α-Ga4GeO8, shear strain of +2.25% between the [010] and [001] directions by LDA => me* 0.26 m₀
ordered LiTa0.5Nb0.5O3 [R3], (0001) plane strained biaxially by +1.2% by PET-OMAD-S (machine-learned potential) => energy difference ΔE with respect to the unstrained lattice 1.959 meV/atom, mean in-plane stress (negative in compression) 2.468 GPa
Cd2MgSe3 [P21] by r2SCAN => reciprocal of the direction-averaged inverse hole effective mass 0.418 m₀
cubic perovskite AlLaO3, (111) plane strained biaxially by -1% by r2SCAN => me* 0.55 m₀
Ca3In [Fm-3m], +1.5% biaxial strain in the (111) plane by PBEsol (remark: without LO-TO splitting) => highest Γ-point phonon frequency 186 cm^-1
AsTe [Fm-3m], (111) plane strained biaxially by +1% by LDA => calculated bandgap 0.00 eV
ordered Ca0.5Sr0.5Hf0.5Zr0.5O3 [F-43m] by PBEsol => formation energy from the elements -3.33 eV atom⁻¹
PtRuW2 [Pmm2] by PBEsol => average DOS within approximately ±0.2 eV of the Fermi level 0.764 states/eV per atom, average vF 4.259 10⁵ m/s
SnSe2, ultrathin sheet by MACE-MPA-0 (machine-learned potential) => average in-plane Young's modulus of the sheet 49.50 N/m
Ca2SeSO6 [Pmn21], (001) plane strained biaxially by +3.6% by PBE => volume 15.1 A^3/atom
ordered Sc0.5In0.25Al0.25N [P2/m], ε_[001] = +0.75%, uniaxial by PBE => longest center-to-vertex distance in the Sc coordination polyhedron 2.329 angstrom, average lateral strain -0.170 %
ordered Cd0.5Hg0.5S0.5Te0.5 [P3m1], (0001) plane strained biaxially by +1% by PET-OMat-S (machine-learned potential) => volume 31.9 A^3/atom
NbTiO4 [Pmma] by PBEsol => volume 18.0 A^3/atom
AlCuNi [F-43m], lattice fixed to that of PtCuAl by LDA => calculated bandgap 0.00 eV
Zn2Th [P6/mmm], lattice fixed to that of ThNi2 by r2SCAN+rVV10 (remark: doubtful) => average vF 3.726 10⁵ m/s
cubic AlAs, (001) plane strained biaxially by +1.5% by PBE+D3(BJ) => energy difference ΔE with respect to the unstrained lattice 3.349 meV/atom, mean in-plane stress (negative in compression) 1.551 GPa
Mo3CrN4 [P-3m1] by MACE-MPA-0 (machine-learned potential) => G_VRH 191.8 GPa, isotropic Young's modulus in the Voigt–Reuss–Hill (VRH) scheme 498.1 GPa, c11 638.5 GPa, c12 280.4 GPa, c13 276.6 GPa, c33 772.1 GPa
W2Ti [Fmmm] by PBEsol => average DOS within approximately ±0.2 eV of the Fermi level 0.981 states/eV per atom, average vF 4.657 10⁵ m/s, Drude ħω_p (rms average over x, y and z) 6.861 eV, ⟨ρλ⟩ (orientational average) 6.144 10⁻¹⁶ Ω m²
PdPtSe4 [P21/c], ε_[001] = +1%, uniaxial by WC => calculated bandgap 0.00 eV
YGe2SbTe5 [P3m1], P = 1 GPa by PBE => me* 0.25 m₀
Cs2SbCl6 [I41/amd], -3% biaxial strain in the (100) plane by MACE-MPA-0 (machine-learned potential) => energy difference ΔE with respect to the unstrained lattice 2.888 meV/atom, mean in-plane stress (negative in compression) -0.447 GPa
AgCl [P63/mmc] by PBEsol => calculated bandgap 1.20 eV [experimental value: AgCl (Fm-3m): band gap 3.33 eV]
ordered Ge2.5Si0.5C [R3m], (0001) plane strained biaxially by +1% by PET-MAD-S 1.6 (machine-learned potential) => energy difference ΔE with respect to the unstrained lattice 1.985 meV/atom, mean in-plane stress (negative in compression) 1.935 GPa
TiFeMnO5 [Cm] by PET-OMat-S (machine-learned potential) (remark: without LO-TO splitting) => highest Γ-point phonon frequency 790 cm^-1
ordered In0.5Al0.5N [Cm] by PBE => a-axis length 12.23 angstrom, cell parameter along the b axis 3.334 angstrom, c-axis lattice parameter 5.827 angstrom, density 5.362 g/cc, mean nearest-neighbour (NN) spacing 1.974 angstrom, β angle of the conventional unit cell 117.7 degrees
NiCuRbF6 [C2/c] by PBE+U => maximum local spin moment 1.810 Bohr magnetons
Al3Ga5N3As5 [P3m1] by LDA => average DOS within approximately ±0.4 eV of the Fermi level 0.072 states/eV per atom
Al2YN3 [P-3m1] by MACE-MPA-0 (machine-learned potential) => formation energy from the elements -1.18 eV atom⁻¹
Ga2AlInAsBi3 [Cm], +2% uniaxial strain along [010], other dimensions held by PBEsol (remark: doubtful) => average DOS within approximately ±0.2 eV of the Fermi level 0.077 states/eV per atom
Te [Pmma] by r2SCAN => calculated bandgap 0.00 eV [experimental value: Te (P3121): band gap 0.34 eV (at 10 K, by optical absorption, on a single crystal)]
Na2AgI3 [P-3m1] by r2SCAN => volume 31.8 A^3/atom
VSi [Amm2] by MACE-MPA-0 (machine-learned potential) (remark: doubtful: it relaxed to a cell whose proportions differ from the given one's by over 8%) => volume 13.0 A^3/atom